Calculations on Zn2InGaO5 (P63/mmc) with r²SCAN yield a r2SCAN high-frequency relative permittivity of 4.05.
Calculations on Nb$_{2}$Hg$_{2}$O$_{7}$ pyrochlore with r²SCAN yield a r2SCAN high-frequency relative permittivity of 6.91.
With r²SCAN, we obtain for InF$_{3}$ (indium fluoride) (No. 63) a r2SCAN high-frequency relative permittivity of 1.99.
With r²SCAN, we obtain for MgPb$_{2}$O$_{3}$ (No. 62) a r2SCAN high-frequency relative permittivity of 5.41.
Calculations on NbTiBiO$_{6}$ (No. 33) with r²SCAN yield a r2SCAN high-frequency relative permittivity of 6.51.
Calculations on Ga$_{5}$AgS$_{8}$ (No. 216) with r²SCAN yield a r2SCAN high-frequency relative permittivity of 7.98.
With r²SCAN, we obtain for SnMgAsP (No. 24) a r2SCAN high-frequency relative permittivity of 8.83.
With r²SCAN, we obtain for CaHfO3 (R-3) a r2SCAN high-frequency relative permittivity of 3.69.
With r²SCAN, we obtain for CaBiO2Cl (P21/m) a r2SCAN high-frequency relative permittivity of 3.84.
With r²SCAN, we obtain for K$_{3}$AsSe$_{3}$ (No. 198) a r2SCAN high-frequency relative permittivity of 3.85.
Calculations on Zn$_{2}$CdS$_{3}$ (No. 20) with r²SCAN yield a r2SCAN high-frequency relative permittivity of 5.48.
With r²SCAN, we obtain for Ga$_{11}$Si$_{36}$C$_{36}$SbN$_{12}$ (No. 8) a r2SCAN high-frequency relative permittivity of 6.61.
Calculations on zinc blende beryllium selenide with r²SCAN yield a r2SCAN high-frequency relative permittivity of 5.57. As measured, it has an electronic permittivity of 6.1.
With r²SCAN, we obtain for ZnCdTe$_{2}$ (No. 122) a r2SCAN high-frequency relative permittivity of 7.71.
With r²SCAN, we obtain for ZnHg$_{2}$S$_{3}$ (No. 36) a r2SCAN high-frequency relative permittivity of 7.67.
Calculations on Sn$_{2}$CaO$_{3}$ (No. 54) with r²SCAN yield a r2SCAN high-frequency relative permittivity of 3.95.